DFT results

Crystal & Symmetry & Case & Method & Remark & Result & observed \\
\hline
orthorhombic W$_2$MoSi$_6$ (tungsten molybdenum silicide) & C222 & (001) face, 13.2 Å film & PBE & doubtful: it includes the strain energy of another functional's geometry & surface energy 2.03 J/m² & - \\
hexagonal ZrSeTe & P$\bar{6}$m2 & - & PBE & - & density of states within about 0.4 eV of the Fermi level 0.525 states/eV per atom & - \\
monoclinic Bi$_3$SbSe$_3$Te$_3$ & Pm & 2D sheet, 1 layer & PBE+D3(BJ) & - & ionization potential 5.24 eV & - \\
monoclinic Sn$_6$Ge$_3$Si$_5$ & Cm & point defect Sb$_\text{Sn}$ (site 2 of 6), 16.7% Sb & r2SCAN & - & density of states within about 0.4 eV of the Fermi level 0.231 states/eV per atom & - \\
trigonal InGaP$_2$ (indium gallium phosphide) & P3m1 & (11$\bar{2}$0) face, 4.0 Å film & HSE06@PBE & - & calculated band gap 2.63 eV & bulk Ga0.5In0.5P (alloy, F-43m): band gap = 1.85 eV (direct) \\
MnP-type PdGe & Pnma & (010) surface, 8.9 Å film & PBEsol & - & surface energy 1.39 J/m² & - \\
monoclinic TiCrS$_4$ (titanium chromium sulfide) & P2/m & 2D sheet, 1 layer & rev-vdW-DF2 & - & net magnetic moment 0.35 μB per atom & - \\
monoclinic Cd$_3$Te$_2$Se & Cm & - & r2SCAN & - & density 5.621 g/cm³; mean distance to the nearest neighbour 2.734 Å; lattice constant a 16.80 Å; lattice constant b 4.539 Å; lattice constant c 10.80 Å; β of the conventional cell 105.6 ° & - \\
monoclinic Sc$_2$Al$_2$SiO$_8$ & C2/m & - & PBEsol0 & - & calculated band gap 6.39 eV & - \\
monoclinic Ge$_2$SSe & P2$_1$/m & 2D sheet, 3 layers & PW91 & - & ionization potential 4.74 eV & Ge2SSe (alloy, Pnma): ionisation energy = 5.6 eV (XPS) \\
HfZr3O8 & P1 & - & TPSS & doubtful: it includes the strain energy of another functional's geometry & energy of mixing from HfO2 and ZrO2 in the Pca21 structure 0.376 meV/atom & - \\
trigonal Sn$_3$STe$_2$ & P$\bar{3}$m1 & neutral point defect V$_\text{Te}$, 24-atom cell, from the pure elements & LAK & doubtful: it includes the strain energy of another functional's geometry & formation energy 0.71 eV & - \\
HfZrGe2O8 & C2 & - & r2SCAN & - & lattice constant a 6.875 Å; lattice constant b 10.53 Å; lattice constant c 4.862 Å & - \\
rhombohedral MgSnAs$_2$ (magnesium tin arsenide) & R3m & - & PBE & doubtful & density of states within about 0.2 eV of the Fermi level 0.077 states/eV per atom & - \\
TiNi5BSi2 & Amm2 & - & PBEsol & - & volume 10.6 Å³ per atom & - \\
wurtzite GaN & P63mc & (10-10) surface, 5.6 Å film & PBE+D3(BJ) & - & ionization potential 5.71 eV & GaN (P63mc): ionisation energy = 7.5 eV (p-type; sum of electron affinity and band gap) \\
PdCd3 & - & (111) film, about 7 Å thick, with Hg for the outermost Cd & WC & doubtful & density of states within about 0.2 eV of the Fermi level 0.379 states/eV per atom & - \\
bct indium metal (100) surface & - & 6.7 Å film & PET-MAD-S 1.6 (machine-learned potential) & - & surface energy 0.41 J/m² & In (I4/mmm): mean surface energy = 0.63 J/m² (generally measured just below melting point) \\
15R-carborundum & - & neutral point defect V$_\text{C}$ (site 5 of 5), 70-atom cell, Si-rich & SevenNet-l3i5 (machine-learned potential) & - & formation energy 2.24 eV & - \\
Pb5S4Se & C2/m & neutral Pb vacancy (next to 4 S and 2 Se), 30-atom cell & PBE & - & mean outward shift of the defect site's first shell of neighbours 0.137 Å; largest shift of a host atom 0.199 Å & - \\
orthorhombic Ga$_3$AsN$_2$ (110) surface & Cmc2$_1$ & 10.3 Å film & WC & - & calculated smallest direct gap 1.387 eV & - \\
rhombohedral GeSiCSn (11$\bar{2}$0) surface & R3m & 3.7 Å film & PET-MAD-S 1.6 (machine-learned potential) & - & surface energy 0.97 J/m² & - \\
monoclinic Al$_4$P$_3$As & Cm & - & PBEsol & - & highest zone-centre vibration of the computed cell 430.4 cm⁻¹ & - \\
tetragonal TiZrN$_2$ (titanium zirconium nitride) & P4/mmm & (110) face, 6.6 Å film & PBEsol & - & surface energy 1.47 J/m² & - \\
rhombohedral TaNbCN & R3m & - & rev-vdW-DF2 & - & density of states within about 0.4 eV of the Fermi level 0.309 states/eV per atom & - \\
tetragonal Ga$_5$PAs$_4$ & I$\bar{4}$ & point defect Be$_\text{Ga}$ (next to 3 As and 1 P), 1 in 15 & PBE & doubtful & substitution energy 0.75 eV & - \\
SrCaW2O8 & I-4 & - & SevenNet-l3i5 (machine-learned potential) & - & volume 14.5 Å³ per atom & - \\
trigonal Ga$_2$PSb & P3m1 & - & PBEsol+D3(BJ) & - & density of states within about 0.4 eV of the Fermi level 0.085 states/eV per atom & - \\
beta-Ti$_3$Au & Pm$\bar{3}$n & point defect Cu$_\text{Au}$, 1 in 8 & LDA & doubtful: it includes the strain energy of another functional's geometry & substitution energy 1.49 eV & - \\
GeSi5N8 & Pm & neutral Ge-on-Si antisite (site 4 of 5), 28-atom cell & r2SCAN & - & mean outward shift of the defect site's first shell of neighbours 0.078 Å; largest shift of a host atom 0.086 Å & - \\
trigonal Mo$_2$SeTe$_3$ & P3m1 & neutral point defect V$_\text{Te}$ (site 3 of 3), 24-atom cell & rVV10 & - & calculated gap between filled and empty levels 0.000 eV & - \\
Fe2Ni & P-3m1 & (0001) surface, 12.1 Å film & PBEsol & - & mean distance to the nearest neighbour 2.372 Å; distance between the film's outermost nuclei 11.10 Å; shortest distance between two atoms 2.292 Å & - \\